Computed values

Formula; Symmetry; System; Functional; Remark; Result; observed
tungsten diphosphide (WP2); Cmc21; tin substitutional on phosphorus (4-fold site), 1 in 24; r²SCAN; -; "unit-cell parameter a 3.190 Å; unit cell dimension b 11.26 Å; unit cell dimension c 5.028 Å; average distance from the dopant site to its nearest neighbor 2.407 Å; relative change in volume per atom 1.788 %"; -
PtNi2Cu3; P3m1; (11-20) surface, 7.8 Å film; HSE06; -; "electronic density of states near the Fermi level (within about 0.2 eV) 0.266 states/eV per atom; degree of spin polarisation around EF -10.35 %; maximum spin magnetic moment on a single atom 1.058 μB"; -
AlB2-type scandium diboride; P6/mmm; gallium substitutional on boron, 1 in 16; LDA; -; electronic density of states near the Fermi level (within about 0.4 eV) 0.321 states/eV per atom; -
MoWPt4Ni3; Cm; -; HSE06; -; calculated band gap 0.00 eV; -
Pt8Sn(001) surface; I4/mmm; 7.9 Å film; HSE12s; -; electronic density of states near the Fermi level (within about 0.2 eV) 0.611 states/eV per atom; -
EuPtGe3; I4mm; (100) surface, 8.9 Å film; r²SCAN; doubtful; electronic density of states near the Fermi level (within about 0.2 eV) 0.821 states/eV per atom; -
HgGeTe; P3m1; -; r²SCAN; -; "unit-cell parameter a 4.221 Å; unit cell dimension c 5.662 Å"; -
Rb2NaAs(10-10) surface; P63/mmc; 9.3 Å film; r2SCAN+D4; -; VBM depth below vacuum 2.18 eV; -
LaZnIn; P63mc; cadmium substitutional on zinc, 1 in 8; r²SCAN; -; energy of substitution -0.01 eV; -
Zr2Ni2P3; P-1; Al substituting for Ni (site 1 of 2), 1 in 8; HSE06; doubtful: it includes the strain energy of another functional's geometry; energy of substitution 0.75 eV; -
ytterbium dirhodium disilicide (YbRh2Si2); I4/mmm; neutral silicon monovacancy, 25-atom cell; OFR2; doubtful; electronic density of states near the Fermi level (within about 0.4 eV) 0.420 states/eV per atom; -
HP2-silicon(IV) sulfide; -; -; MACE-MPA-0+D3(BJ) (machine-learned potential); -; ΔEf -0.75 eV atom⁻¹; SiS2 (Ibam): formation enthalpy = -250 kJ/mol (298 K, thermochemical tables)